Within LAK, BaSrAgBi (space group F-43m) (-1% biaxial strain in the (111) plane) is found to have a volume of 36.8 Å³ per atom.
Within vdW-DF-C09, Ge2Ga2S5 (space group P-3m1) is found to have a volume of 19.1 Å³ per atom.
Within PBEsol, LaCrO3 (space group Imma) is found to have a K_0 of 192 GPa. In the lab, LaCrO3 (Pnma) shows a bulk modulus of 188 GPa (high-pressure neutron powder diffraction at room temperature).
L12 Pt3Mn was studied in r²SCAN, where its K_0 equals 229 GPa.